B3LYP run on GaYScN₃ in P3m1 finished: theoretical band gap = 2.3 eV
GGA-PBEsol run on monoclinic sodium azide (remark: without LO-TO splitting) finished: highest phonon wavenumber at q = 0 (without LO–TO splitting) = 2210 1/cm
PBE0 run on marcasite ferrous disulfide in Pnnm, 15 GPa finished: theoretical smallest valence-to-conduction band gap at the same k-point = 3.467 eV
HSE06@PBE run on ZnCdSe₂ in P4̄m2 finished: theoretical band gap = 1.7 eV [measured: ZnCdSe2 (alloy, F-43m): band gap 2.1 eV (experimental value quoted from Adachi's 2009 compilation)]
r²SCAN run on SnAuY in P6₃mc finished: D(E) averaged from about 0.2 eV below to about 0.2 eV above E_F = 0.114 states/eV per atom, free-carrier plasma energy averaged over all directions = 1.579 eV, Drude plasma frequency for light polarized in the basal plane = 1.764 eV, c-axis unscreened plasma energy = 1.117 eV, product of resistivity and electron mean free path, averaged over directions = 105.7 10⁻¹⁶ Ω m², resistivity–mean free path product in the basal plane = 90.85 10⁻¹⁶ Ω m²
MACE-MPA-0 (machine-learned potential) run on Sn₂CuAg in P3̄m1 finished: C44 = 23.13 GPa, Poisson's ratio (Hill) = 0.356, longitudinal wave speed c_L in a polycrystal = 3.216 km s⁻¹, S-wave velocity of the polycrystalline material = 1.522 km s⁻¹, Debye temperature from elastic wave velocities = 182.7 K
GGA-PBEsol run on rhombohedral yttrium oxide fluoride, 2.5 GPa (remark: without LO-TO splitting) finished: highest phonon wavenumber at q = 0 (without LO–TO splitting) = 493 1/cm
GGA-PBEsol run on cubic potassium metatantalate, (001) plane strained biaxially by -1.2% (remark: without LO-TO splitting) finished: highest phonon wavenumber at q = 0 (without LO–TO splitting) = 577 1/cm [measured: unstrained KTaO3 (Pm-3m): highest zone-centre phonon 543 cm⁻¹ (powder, 300 K, infrared reflectivity)]
GGA-PBE run on argutite (germanium(IV) oxide) finished: cell volume per atom = 10 Å³ per atom [measured: volume 9.26 Å³/atom (diffraction)]
r²SCAN run on AlB2-type MgB2 in P6/mmm, +1.6% uniaxial strain along [0001], other dimensions held finished: resistivity–mean free path product in the basal plane = 8.574 10⁻¹⁶ Ω m², ρ_0λ along c = 12.04 10⁻¹⁶ Ω m², E(ε) − E(0) = 2.046 meV atom⁻¹, tension-positive uniaxial stress = 4.106 GPa
r2SCAN+D3(BJ) run on Janus SnSSe, (0001) plane strained biaxially by +2% finished: cell volume per atom = 25 Å³ per atom
GGA-PBEsol run on Mg₄Na₃KSb₄ in I4mm (remark: doubtful) finished: ε(0) = 17